Simulation summary

monoclinic BiNbS2Se2 in Pm, no. 6 / PET-OMat-S+D3(BJ) (machine-learned potential) (remark: without LO-TO splitting) / highest zone-center phonon 387 cm⁻¹
orthorhombic FePtNi2 in Imma, no. 74 / MACE-MPA-0 (machine-learned potential) (remark: without LO-TO splitting) / highest zone-center phonon 269 cm⁻¹
PbSi2Ge3 in P3m1 / PET-OMat-S (machine-learned potential) (remark: without LO-TO splitting) / highest zone-center phonon 366 cm⁻¹
trigonal GaAlNP in P3m1, no. 156 / PET-OMAD-S+D3(BJ) (machine-learned potential) (remark: without LO-TO splitting) / highest zone-center phonon 545 cm⁻¹
rhombohedral ordered Sn0.5Ge0.25Si0.25 in R3m, no. 160 / PET-OMat-S (machine-learned potential) (remark: without LO-TO splitting) / highest zone-center phonon 311 cm⁻¹
orthorhombic Fe2CoCu in Pmmm, no. 47 / EAM (force field) (remark: without LO-TO splitting) / highest zone-center phonon 284 cm⁻¹
monoclinic ordered Zr0.5Ti0.5Si in P2_1/m, no. 11 / DFT-LDA (remark: without LO-TO splitting) / highest zone-center phonon 428 cm⁻¹
monoclinic Au4O3S3 in C2, no. 5 / DFT-LDA (remark: without LO-TO splitting) / highest zone-center phonon 546 cm⁻¹
hexagonal TaSiC2 in P6_3mc, no. 186 / SevenNet-l3i5 (machine-learned potential) (remark: without LO-TO splitting) / highest zone-center phonon 742 cm⁻¹
orthorhombic HfTiN in Cmmm, no. 65 / MACE-MPA-0 (machine-learned potential) (remark: without LO-TO splitting) / highest zone-center phonon 568 cm⁻¹
monoclinic magnesium metasilicate (MgSiO3) in C2/m, no. 12 / DFT (PBE) (remark: without LO-TO splitting) / highest zone-center phonon 1007 cm⁻¹; vs measured: MgSiO3 (R-3): highest zone-centre phonon = 802 cm⁻¹ (powder, 293 K, Raman spectroscopy)
monoclinic PtCu5 in C2/m, no. 12 / MACE-MPA-0 (machine-learned potential) (remark: without LO-TO splitting) / highest zone-center phonon 230 cm⁻¹